DFT results

compound; space group; case; functional; calculated bandgap [eV]; observed
SnSi7C8; No. 156; -2.4% (0001) biaxial strain; PBEsol; 0.4; -
Ga2TeSe; No. 160; -; LDA; 0.2; GaTe0.5Se0.5 (alloy, monoclinic, C2/m): band gap 1.8 eV (nanostructure, photoluminescence)
ZrTi3Si8; No. 21; -; r²SCAN+rVV10; 0.0; -
Li7Ag2N3; No. 166; +3.6% [1-100]/[0001] shear strain; PBE0@PBE; 2.2; -
CoNiGe2; No. 31; in the CoNiSi2 lattice; r2SCAN; 0.0; -
B2NSb; No. 35; -; rSCAN; 0.0; -
ScInN2; No. 166; uniaxial [0001] strain of +3%; optB88-vdW; 1.6; -
Rb2SnF6; P-3m1; on the lattice of Rb2GeF6; PBE; 5.3; -
Co5PtNi4; No. 156; -; PBE; 0.0; -
Zr3TiO6Se2; No. 6; 12 GPa; HSE06; 1.9; -
BN; -; ultrathin sheet, under an in-plane biaxial strain of +3%; HSE06; 5.7; -
BiSbSe2Te; No. 160; +2.4% (0001) biaxial strain; PBE+D3(BJ); 0.3; unstrained BiSbSe2Te (alloy, R-3m): band gap 0.16 eV (300 K, onset of infrared transmittance)